DFT results

W3MoO12 (space group P4) by DFT (PBEsol) (remark: doubtful) → mean electron mass 0.24 m_e
In2AlSb2As (space group P3m1) by DFT (PBEsol) → energy of formation -0.11 eV/atom
zinc blende magnesium selenide by DFT (r2SCAN) → theoretical smallest direct gap 3.336 eV; vs observed: band gap 4.0 eV (zincblende)
MgSiO3 (magnesium metasilicate) (space group Cm), at 10 GPa by DFT (PBEsol) → volume 9.2 Å³/atom; vs observed: MgSiO3 (Pbca) at ambient pressure: volume 10.39 Å³/atom (diffraction)